r2SCAN+rVV10 gives disilver selenide in Cmc2₁ a volume per atom of 20.2 Å³ per atom. In experiments on Ag2Se (P212121), the volume is 19.86 Å³/atom (290 K, diffraction). r²SCAN predicts that RbBi₃O₄I₂ in Amm2 has a volume per atom of 23.9 Å³ per atom. PBE predicts that TmAu in Cmcm has a volume per atom of 23.1 Å³ per atom. In experiments on TmAu (Pm-3m), the volume is 21.80 Å³/atom (diffraction). HSE06 gives LiLu₂NbO₆ in R3 a volume per atom of 12.7 Å³ per atom. r2SCAN+rVV10 predicts that Na₂ThP₂ in P3̄m1 has a volume per atom of 24.3 Å³ per atom. r2SCAN+rVV10 predicts that Sr₂CoO₄ in I4/mmm has a volume per atom of 12.6 Å³ per atom. r²SCAN predicts that LiLuSi₂N₄ in P2₁ has a volume per atom of 11.1 Å³ per atom. r2SCAN+rVV10 gives ordered Mg₀.₅Zn₀.₅S in I4̄2d a volume per atom of 20.9 Å³ per atom. r²SCAN gives ordered Mg₀.₈₇₅Zn₀.₁₂₅ in Im3̄m a volume per atom of 21.1 Å³ per atom. r2SCAN+rVV10 gives Zr₃Se₂Br₆ in P3̄m1 (without spin polarization) a volume per atom of 27.8 Å³ per atom. PBE gives Mn₇Ge₂ in P3̄m1 a volume per atom of 11.7 Å³ per atom. r²SCAN gives KP₂ in R3̄m a volume per atom of 27.8 Å³ per atom. r²SCAN gives Cs₂KCd₃P₃ in P6₃/mcm a volume per atom of 31.5 Å³ per atom. r²SCAN gives Pa2OsIr in Amm2 a volume per atom of 21.3 Å³ per atom. r²SCAN gives uranium nitride chloride in P4/nmm a volume per atom of 18.1 Å³ per atom. In experiments on it, the volume is 17.97 Å³/atom (diffraction). r²SCAN predicts that zinc dihydroxide in Cmc2₁ has a volume per atom of 8.4 Å³ per atom. Experiment gives Zn(OH)2 (P212121) a volume of 10.72 Å³/atom (298 K, diffraction). r²SCAN predicts that RbZnBr₃ in Pm3̄m has a volume per atom of 28.9 Å³ per atom. r²SCAN gives Li2BaCaN2 in P21/m a volume per atom of 16.2 Å³ per atom. r²SCAN predicts that InIrS in Pmn2₁ has a volume per atom of 18.4 Å³ per atom. r2SCAN+rVV10 predicts that Si₄As₂Te₃ in P3̄ has a volume per atom of 29.9 Å³ per atom. r²SCAN predicts that CaGa₂P₂ in P6₃/mmc has a volume per atom of 20.9 Å³ per atom. r2SCAN+U predicts that CoTeO4 in I41md has a volume per atom of 11.2 Å³ per atom. PBE gives LiPbGaF₆ in P3̄1c a volume per atom of 14.2 Å³ per atom. r2SCAN+D4 gives C₂H₂NBr₂ in P1̄ a volume per atom of 16.6 Å³ per atom. r²SCAN gives Cs2SnSe3 in C2/m a volume per atom of 41.2 Å³ per atom. Experimentally, Cs2SnSe3 (C2/m) has a volume of 41.20 Å³/atom (diffraction). r²SCAN predicts that RbMoO₃ in Fd3̄m (without spin polarization) has a volume per atom of 14.8 Å³ per atom. r2SCAN+rVV10 gives Cs2TiI6 in Fm-3m a volume per atom of 41.3 Å³ per atom. r²SCAN gives LuPdTe in F-43m a volume per atom of 23.6 Å³ per atom. r2SCAN+U gives rubidium ferrite in P2₁2₁2₁ a volume per atom of 16.9 Å³ per atom. Measurements on RbFeO2 (Pbca) find a volume of 16.86 Å³/atom (298 K, diffraction). r2SCAN+rVV10 gives Ba₂Sb in I4̄2d a volume per atom of 47.0 Å³ per atom. r²SCAN predicts that CaLa₃Co₃C₃ in Imm2 has a volume per atom of 20.3 Å³ per atom. r²SCAN predicts that Fr₄TlIBr₄ in R3m has a volume per atom of 42.5 Å³ per atom.